First-principles data

compound & symmetry & system & experiment & method & remark & volume [A^3/atom] \\
\hline
monoclinic Y5ScNi2Zn4 & C2/m & (001) biaxial strain, ε = +1% & - & HSE06 & - & 21.3 \\
tetragonal Ta5Hf2 & I4/mmm & - & - & r2SCAN & - & 19.3 \\
cubic Cs3InBr6 & Fm-3m & - & - & MACE-MPA-0+D3(BJ) (machine-learned potential) & - & 43.6 \\
orthorhombic Y4BiSb3 & Cmmm & pressurized to 2 GPa & - & PET-OMat-S (machine-learned potential) & - & 29.4 \\
orthorhombic VCoGe & Pnma & (001) biaxial strain, ε = -2.4% & - & r2SCAN & - & 12.2 \\
monoclinic Cs2RbKCd4P4 & C2/m & - & - & PBEsol & - & 30.0 \\
rhombohedral Al6GaP4As3 & R3m & (0001) biaxial strain, ε = +0.8% & - & PBEsol & - & 21.7 \\
chalcopyrite zinc germanium arsenide & - & pressurized to 0.5 GPa & ZnGeAs2 (I-42d) at ambient pressure: volume = 22.40 Å³/atom (diffraction) & HSE06 & - & 22.6 \\
monoclinic HgCd5Se3Te3 & Pm & - & - & SevenNet-0 (machine-learned potential) & - & 33.3 \\
CaSc2FeO6 & R-3 & - & - & r2SCAN & - & 11.8 \\
spinel CuRh2Se4 & - & - & - & MACE-MPA-0 (machine-learned potential) & - & 20.2 \\
epsilon-Fe2N-type ditungsten carbide & - & (11-20) biaxial strain, ε = +2% & - & MACE-MPA-0 (machine-learned potential) & - & 13.0 \\
trigonal TaRe2S2Se4 & P3m1 & - & - & r2SCAN+D3(BJ) & - & 20.6 \\
monoclinic As4Se2S3 & C2/c & ε_[100] = -3.6%, uniaxial & - & r2SCAN+D3(BJ) & - & 24.9 \\
monoclinic CaPdGa & P21/c & - & - & HSE06 & - & 21.1 \\
tetragonal PtNi4Al5 & P4/m & (001) biaxial strain, ε = -2% & - & EAM (force field) & doubtful: it relaxed to a cell whose proportions differ from the given one's by over 8% & 13.5 \\
trigonal CoNiAl & P3m1 & - & - & PET-OMat-S (machine-learned potential) & - & 12.1 \\
ZrMo3 & Fm-3m & - & - & EAM (force field) & - & 16.9 \\
GeSiC & Ima2 & at 3 GPa & - & SOGGA & - & 12.8 \\
MgLa2FeSe6 & R-3 & - & - & PBEsol & - & 22.5 \\
tetragonal BiGaO2S & P4mm & - & - & LDA & - & 15.9 \\
tetragonal Fe2Pt5Zn & I4/mmm & magnetic moments reversed on every other (001) plane & - & PBEsol & - & 14.0 \\
orthorhombic Ni2CuAl5 & Imm2 & - & - & SevenNet-l3i5 (machine-learned potential) & - & 13.4 \\
orthorhombic Ta3CP & Cmcm & - & - & PBEsol & - & 13.7 \\